Formula & Space group & Case & Method & Remark & Result & experiment \\
\hline
half-Heusler MgLiN & - & - & SCAN0 & - & calculated band gap 4.64 eV & MgLiN (alloy, Fm-3m): band gap 3.2 eV (photoacoustic spectroscopy) \\
IrRh$_3$Mg$_4$ & R$\bar{3}$m, rhombohedral & - & BEEF-vdW & - & calculated band gap 0.00 eV & - \\
Al1 Ga1 In2 P4 & #115 & - & BEEF-vdW & - & lowest optical phonon at the zone centre (negative if imaginary) 61.70 cm⁻¹ & - \\
MgO & Fm-3m & +2% uniaxial strain along [001] & CAM-B3LYP & - & calculated band gap 9.79 eV & unstrained MgO (magnesia, Fm-3m): band gap 7.8 eV \\
ZnSiN$_2$ & R3m, rhombohedral & shear strain of +2.25% between the [1$\bar{1}$00] and [0001] directions & r2SCAN & - & energy relative to the unstrained cell 1.347 meV/atom; shear stress 1.777 GPa & - \\
SnGe3 & P-4m2 & - & OFR2 & - & formation energy 0.04 eV per atom & - \\
AlYO$_2$S & P4mm, tetragonal & - & PBEsol & - & volume 14.4 Å³ per atom & - \\
Al$_2$Pt$_2$Ir & P$\bar{3}$m1, trigonal & pressure: 10 GPa & vdW-DF-cx & - & density of states within about 0.2 eV of the Fermi level 0.233 states/eV per atom & - \\
Hg$_2$Li$_2$PSb & R3m, rhombohedral & with the lattice vectors of Li$_2$Cd$_2$PSb & LDA & - & density of states within about 0.2 eV of the Fermi level 0.086 states/eV per atom & - \\
SnSrS$_2$ & P4/mmm, tetragonal & with the lattice vectors of CaSnS$_2$ & PET-OMAD-S (machine-learned potential) & - & lowest optical phonon at the zone centre (negative if imaginary) -68.06 cm⁻¹ & - \\
Sc2AlSiGe & Imm2 & - & r2SCAN & - & formation energy -0.74 eV per atom & - \\
CsCl-type AlCo & - & - & HSE06 & - & volume 11.1 Å³ per atom & - \\
CaAuZn2Sn & I4mm & - & r2SCAN & - & formation energy -0.45 eV per atom & - \\
Ca$_2$KCsAs$_2$ & P4mm, tetragonal & with the lattice vectors of CsKCa$_2$P$_2$ & SCAN & - & calculated smallest direct gap 1.951 eV & - \\
RuTiK$_2$F$_6$ & Fm$\bar{3}$m, cubic & - & OFR2 & doubtful & volume 15.4 Å³ per atom & - \\
Au5Cu & P4/mmm & - & HSE06 & - & calculated band gap 0.00 eV & - \\